Comparing methods with experiment: lattice constant a

### gray As (R-3m)
| source | value | notes |
|---|---|---|
| DFT (PBEsol) | 3.786 Å | calculated |
| DFT-LDA | 3.759 Å | calculated |
| r2SCAN+D3(BJ) | 3.757 Å | calculated |
| rev-vdW-DF2 | 3.805 Å | calculated |
| DFT (PBE) | 3.815 Å | calculated |
| expt. | 3.754 Å | - |

### α-Ti (P63/mmc)
| source | value | notes |
|---|---|---|
| PBE0 | 2.925 Å | calculated |
| r2SCAN meta-GGA | 2.936 Å | calculated |
| DFT (PBEsol) | 2.9 Å | calculated |
| HSE06 hybrid DFT | 2.927 Å | calculated |
| DFT-LDA | 2.861 Å | calculated |
| expt. | 2.95 Å | α, hcp |

### KAgF4 (I4/mcm)
| source | value | notes |
|---|---|---|
| DFT (PBEsol) | 5.874 Å | calculated |
| HSE06 hybrid DFT | 5.99 Å | calculated |
| expt. | 5.9 Å | KBrF4 type, X-ray powder diffraction |
| expt. | 5.847 Å | diffraction |

### SrZnPF (P4/nmm)
| source | value | notes |
|---|---|---|
| HSE06 hybrid DFT | 4.034 Å | calculated |
| DFT (PBE) | 4.045 Å | calculated |
| DFT (PBEsol) | 3.986 Å | calculated |
| expt. | 4.032 Å | - |

### SrPt4Ge12 (Im-3)
| source | value | notes |
|---|---|---|
| r2SCAN meta-GGA | 8.682 Å | calculated |
| expt. | 8.66 Å | filled skutterudite |

### spinel Lu2FeS4
| source | value | notes |
|---|---|---|
| DFT (PBEsol) | 10.63 Å | calculated |
| expt. | 10.81 Å | spinel |
| expt. | 10.807 Å | diffraction |

### Mn3Ge (I4/mmm)
| source | value | notes |
|---|---|---|
| DFT (PBEsol) | 3.673 Å | calculated |
| expt. | 3.816 Å | D0_22, composition Mn3.4Ge, fct subcell |
| expt. | 3.81 Å | tetragonal |

### TbFe4P12 (Im-3)
| source | value | notes |
|---|---|---|
| DFT (PBE) | 7.782 Å | calculated |
| expt. | 7.793 Å | powder XRD |

### C15 GdFe2 (Fd-3m)
| source | value | notes |
|---|---|---|
| r2SCAN meta-GGA | 7.381 Å | calculated |
| DFT (PBE) | 7.291 Å | calculated |
| HSE06 hybrid DFT | 7.541 Å | calculated |
| vdW-DF2 | 7.496 Å | calculated |
| PBE0 | 7.531 Å | calculated |
| expt. | 7.36 Å | degassed in ultrahigh vacuum at about 950 C |
| expt. | 7.39 Å | MgCu2 type (C15), X-ray diffraction |

### Y3Sc2Al3O12 garnet
| source | value | notes |
|---|---|---|
| DFT (PBE) | 12.42 Å | calculated |
| DFT-LDA | 12.17 Å | calculated |
| DFT (PBEsol) | 12.29 Å | calculated |
| PBE0 | 12.32 Å | calculated |
| HSE06 hybrid DFT | 12.32 Å | calculated |
| expt. | 12.324 Å | - |
| expt. | 12.271 Å | diffraction |

### Cs2Cu3ZrF12 (R-3m)
| source | value | notes |
|---|---|---|
| DFT (PBE) | 7.239 Å | calculated |
| expt. | 7.156 Å | 292 K, diffraction |
| expt. | 7.166 Å | 295 K |

### PbFCl-type GdOBr (P4/nmm)
| source | value | notes |
|---|---|---|
| DFT (PBE) | 3.9 Å | calculated |
| expt. | 3.895 Å | - |

### LaCuSn (P63/mmc)
| source | value | notes |
|---|---|---|
| DFT (PBEsol) | 4.533 Å | calculated |
| expt. | 4.583 Å | powder and single-crystal XRD |

### defect chalcopyrite ZnIn2Te4
| source | value | notes |
|---|---|---|
| DFT (PBEsol) | 6.102 Å | calculated |
| PBE0 | 6.208 Å | calculated |
| r2SCAN meta-GGA | 6.207 Å | calculated |
| DFT-LDA | 6.03 Å | calculated |
| HSE06 hybrid DFT | 6.202 Å | calculated |
| expt. | 6.122 Å | defect chalcopyrite, 298 K |
| expt. | 6.11 Å | - |

### Ba3As2O8 (R-3m)
| source | value | notes |
|---|---|---|
| r2SCAN meta-GGA | 5.783 Å | calculated |
| DFT (PBEsol) | 5.753 Å | calculated |
| HSE06 hybrid DFT | 5.81 Å | calculated |
| expt. | 5.767 Å | diffraction |

### LiMgPdSn-type MnFeCoSi
| source | value | notes |
|---|---|---|
| DFT-LDA | 5.481 Å | calculated |
| DFT (PBEsol) | 5.534 Å | calculated |
| DFT (PBE) | 5.599 Å | calculated |
| expt. | 5.66 Å | powder XRD |
| expt. | 5.658 Å | polycrystal, 295 K, X-ray diffraction |
| expt. | 5.654 Å | 300 K, powder X-ray diffraction |